First-principles data

r2SCAN meta-GGA run on PdGa2O5 in P2/m, No. 10 finished: atomic volume = 11 Å^3/atom
r2SCAN meta-GGA run on Sc3GaO4 in P3, No. 143 finished: atomic volume = 14 Å^3/atom
r²SCAN+U run on NiSi2O5 in P1, No. 1 finished: atomic volume = 14 Å^3/atom
r²SCAN+rVV10 run on HfMoO5 in P21/c finished: atomic volume = 14 Å^3/atom
r2SCAN meta-GGA run on CoMnFeCrN4 in I-4, No. 82 finished: atomic volume = 11 Å^3/atom
r²SCAN+rVV10 run on corundum-type In2O3 in R-3c finished: atomic volume = 13 Å^3/atom [measured: volume 12.61 Å³/atom (diffraction)]
r²SCAN+U run on ZrTiVO6 in P2_1/c, No. 14 finished: atomic volume = 10 Å^3/atom
r2SCAN meta-GGA run on LiFeTe2 in P-3m1, No. 164 finished: atomic volume = 23 Å^3/atom
r2SCAN meta-GGA run on Mn4Cu3Ga in P4/mmm, No. 123 finished: atomic volume = 13 Å^3/atom
r²SCAN+rVV10 run on In2AlAsP2 in P1, No. 1 finished: atomic volume = 24 Å^3/atom
r²SCAN+rVV10 run on BiSbSe3 in P21/m finished: atomic volume = 29 Å^3/atom
HSE06 hybrid DFT run on MgMn3O4 in P-43m, No. 215 finished: atomic volume = 13 Å^3/atom
r²SCAN+rVV10 run on AsTeO4Br in P21/m finished: atomic volume = 18 Å^3/atom
r2SCAN meta-GGA run on Sr3PdZn2Sb4 in Cm, No. 8, spin-restricted finished: atomic volume = 28 Å^3/atom
r²SCANh run on BaMn2SbP in I4mm finished: atomic volume = 25 Å^3/atom
r²SCAN+rVV10 run on CuNiCoSnS4 in Pc finished: atomic volume = 19 Å^3/atom
r2SCAN meta-GGA run on Hf2NbO6 in P2_1/c, No. 14 finished: atomic volume = 12 Å^3/atom
DFT (PBEsol) run on HfCoPd2 in P4/mmm finished: atomic volume = 14 Å^3/atom
r²SCAN+rVV10 run on Al3SbO6 in Cmc21 finished: atomic volume = 12 Å^3/atom
r2SCAN meta-GGA run on Co2Al2Si in Pbcn, No. 60, spin-restricted finished: atomic volume = 12 Å^3/atom
r²SCAN+U run on Ru2VO4F2 in Pc, No. 7 finished: atomic volume = 11 Å^3/atom
r2SCAN meta-GGA run on LaNbSn2 in I4/mmm, No. 139 finished: atomic volume = 27 Å^3/atom
r²SCAN+D4 run on Bi2AsSe3 in P-3m1 finished: atomic volume = 28 Å^3/atom
r2SCAN meta-GGA run on Ag3Ge2 in Pmma, No. 51 finished: atomic volume = 20 Å^3/atom